The point defect P_O (site 1 of 3) in Ta2O5 (C2/m) (5% P) was studied in DFT (PBEsol), where its calculated widest gap near the Fermi level equals 0.859 eV and its calculated gap between filled and empty levels equals 0.464 eV. When undoped Ta2O5 (phase not stated) is measured, the band gap is 4.2 eV (300 K).
BiAsSb2Se3Te3 (Pm) was studied in hybrid DFT (HSE06) (remark: doubtful: it includes the strain energy of another functional's geometry), where its energy of mixing from Bi2Sb2Se3Te3 and As2Sb2Se3Te3 in the Cm structure equals -0.531 meV/atom.
The point defect Al_Si in orthorhombic SiS2 (Ibam) (1 in 16) was studied in DFT-LDA, where its calculated widest gap near the Fermi level equals 2.486 eV and its calculated gap between filled and empty levels equals 0.000 eV.
Within DFT (PBEsol), the neutral point defect V_H in NaCl-type LiH (54-atom cell) is found to have a net spin moment of the cell of 1 μB and a largest spin moment on one atom of 0.015 μB.
Within MACE-MPA-0 (machine-learned potential), the (1 1 1) surface of L12 MnNi3 (8.1 Å film) is found to have a surface energy of 2.19 J/m².
Within DFT (r2SCAN), AgCoAl (I4mm) is found to have a density of states within about 0.4 eV of the Fermi level of 0.504 states/eV per atom.
Within r2SCAN+rVV10, the point defect Pb_Bi in a sheet of GeBiInTe4 (under +1% of biaxial strain in its plane, 1 in 4) (remark: doubtful: the moment doesn't fit the electron count, so bands are partly filled on this k-mesh) is found to have a net spin moment of the cell of 0.554 μB and a largest spin moment on one atom of 0.043 μB.
Within SevenNet-0+D3(BJ) (machine-learned potential), TiSiO4 (P2/c) is found to have an energy of formation of -2.86 eV per atom.
Within DFT (PBEsol), the (1 1 0) surface of V2CN (P4/mmm) (4.1 Å film) is found to have a work function of 3.82 eV.
Within DFT (PBEsol), the point defect Cl_S in CoSbS (P213) (1 in 16) is found to have a calculated widest gap near the Fermi level of 0.492 eV and a calculated gap between filled and empty levels of 0.000 eV. As measured, undoped CoSbS (pararammelsbergite type, Pbca) has a band gap of 0.5 eV (thermal gap, from data above 600 K, resistivity vs temperature).
The point defect Sb_Se (site 2 of 2) in NaPt2Se3 (P63mc) (1 in 12) was studied in DFT (PBEsol), where its calculated widest gap near the Fermi level equals 0.334 eV and its calculated gap between filled and empty levels equals 0.000 eV.
Within hybrid DFT (HSE06), a 2D sheet of rhombohedral CrBr3 (2 layers) is found to have a calculated band gap of 2.96 eV. When bulk CrBr3 (R-3) is measured, the optical gap is 1.48 eV (1.6 K, photoluminescence).
Within DFT (PBE), HfZr2Ti2N5 (C2/m) is found to have a lattice constant a of 9.965 Å, a lattice constant b of 4.474 Å, a lattice constant c of 7.049 Å and a β of the conventional cell of 134.9 °.
A 2D sheet of Pt6TeSe10S was studied in DFT (r2SCAN) (remark: doubtful), where its electron affinity equals 4.32 eV.
The (11-20) surface of akimotoite (MgSiO3) (9.4 Å film) was studied in DFT (PBEsol), where its ionization potential equals 6.72 eV.
The (1 1 0) surface of zinc-blende ZnTe (10.6 Å film) was studied in DFT-LDA, where its ionization potential equals 5.27 eV. As measured, it has an ionisation energy of 5.76 eV ((110) face).
Within DFT (PBEsol), Sc2InGaAl4O12 (P1) is found to have an energy of mixing from ScGaAl2O6 and ScInAl2O6 in the Cm structure of 0.787 meV/atom.
The (1 0 0) surface of TaTiSi2 (Cmmm) (8.9 Å film) was studied in DFT (PBE), where its work function equals 4.06 eV.
The point defect Br_Se (next to 3 W) in TaWS2Se2 (P3m1) (1 in 8) was studied in PBE+D3(BJ) (remark: doubtful: the average over energy may be far from the value at the Fermi level itself, and can even change the other way), where its density of states within about 0.4 eV of the Fermi level equals 0.388 states/eV per atom.
Within HSE06@PBE, Ag4Pb2HfSnSe8 (C2) is found to have a calculated band gap of 1.28 eV.
Within DFT (r2SCAN), the (0 0 1) surface of AlTaO4 (C2/m) (12.4 Å film) is found to have an electron affinity of 2.84 eV.
The (001) surface of rock-salt BaO (Fm-3m) (11.0 Å film) was studied in DFT (PBEsol), where its surface energy equals 0.33 J/m².
Within DFT (PBE), the (101) surface of MoNi (P4/nmm) (10.9 Å film) is found to have a work function of 4.85 eV.
The (100) surface of orthorhombic MgGeN2 (Pna21) (13.7 Å film) was studied in DFT-LDA, where its ionization potential equals 5.11 eV.